{"formula": "Mo10CuNiAl4", "sg": "I-42m", "xc": "r²SCAN", "volumetric mass density [g/cm³]": 8.316, "average nearest-neighbor distance ⟨dNN⟩ [Å]": 2.499, "lattice constant a [Å]": 6.894, "unit cell dimension c [Å]": 9.998, "⟨dNN⟩ (Ni site, 14-fold coordination) [Å]": 2.850}
{"formula": "PtPd5As", "sg": "P4/mmm", "case": "-1.5% isotropic strain within the (001) plane", "xc": "TM", "average DOS within approximately ±0.2 eV of the Fermi level [states/eV per atom]": 0.633, "ΔE vs. the undeformed cell [meV per atom]": 5.556, "avg. in-plane stress (+ = tension) [GPa]": -3.704}
{"formula": "Fe5CoPd2Ni2", "sg": "P4/mmm", "case": "(001) in-plane biaxial strain of +2%, no out-of-plane cell relaxation", "xc": "PET-OMat-S (machine-learned potential)", "ΔE vs. the undeformed cell [meV per atom]": 9.073, "avg. in-plane stress (+ = tension) [GPa]": 5.926}
{"formula": "LaFeO3 (lanthanum orthoferrite)", "sg": "Pm-3m", "xc": "r²SCAN", "remark": "doubtful", "cell volume per atom [Å3/atom]": 11.8, "experiment": "LaFeO3 (Pnma): volume = 12.11 Å³/atom (diffraction)"}
{"formula": "NbAg3", "sg": "P4/nmm", "case": "-1% uniaxial strain along [001]", "xc": "r²SCAN", "optical reflectivity at a wavelength of 589 nm [%]": 66.93, "589 nm refractive index": 2.104, "extinction coefficient k at 589 nm": 3.977, "193 nm refractive index": 1.044, "extinction coefficient k at 193 nm": 1.778}
{"formula": "CoAuCu3In", "sg": "P3m1", "case": "keeping the PdAuCu3In lattice", "xc": "GGA-PBEsol", "average DOS within approximately ±0.2 eV of the Fermi level [states/eV per atom]": 0.858, "degree of spin polarisation around EF [%]": -58.33, "largest on-site spin moment [μB]": 1.473}
{"formula": "Bi2Te3-type diindium tritelluride", "case": "under uniaxial strain of +2.25% in the [11-20] direction", "xc": "r2SCAN+rVV10", "average DOS within approximately ±0.2 eV of the Fermi level [states/eV per atom]": 0.229}
{"formula": "ZrRhAl", "sg": "P-62m", "xc": "r²SCAN", "average DOS within approximately ±0.2 eV of the Fermi level [states/eV per atom]": 0.569}
{"formula": "Ti5Ga3", "sg": "Cmmm", "xc": "PET-MAD-S 1.6 (machine-learned potential)", "B0 [GPa]": 106}
{"formula": "Ti3Fe4Ga", "sg": "P4/mmm", "case": "+4.5% isotropic strain within the (001) plane", "xc": "AM05", "average DOS within approximately ±0.2 eV of the Fermi level [states/eV per atom]": 0.852}
{"formula": "IrRu3", "sg": "C2/m", "xc": "vdW-DF-C09", "cell volume per atom [Å3/atom]": 13.7}
{"formula": "FeAg3F7", "sg": "Cmmm", "case": "shear strain of +1.8% between the [100] and [001] directions", "xc": "LAK", "magnetic moment [Bohr magnetons per atom]": 0.36}
{"formula": "Na3AsS4 (sodium thioarsenate)", "sg": "I-43m", "xc": "r²SCAN", "ΔEf [eV/atom]": -0.94}
{"formula": "AgCo5Al6", "sg": "Cmmm", "xc": "DFT-LDA", "average DOS within approximately ±0.4 eV of the Fermi level [states/eV per atom]": 0.583, "degree of spin polarisation around EF [%]": 6.38, "largest on-site spin moment [μB]": 0.312}
{"formula": "Mo2Ti2S3Te5", "sg": "P3m1", "xc": "r2SCAN+rVV10", "lattice constant a [Å]": 3.475, "unit cell dimension c [Å]": 26.82, "volumetric mass density [g/cm³]": 6.052, "average nearest-neighbor distance ⟨dNN⟩ [Å]": 2.592}
{"formula": "Sc3Ag2In", "sg": "P4/mmm", "xc": "DFT-LDA", "average DOS within approximately ±0.2 eV of the Fermi level [states/eV per atom]": 0.917}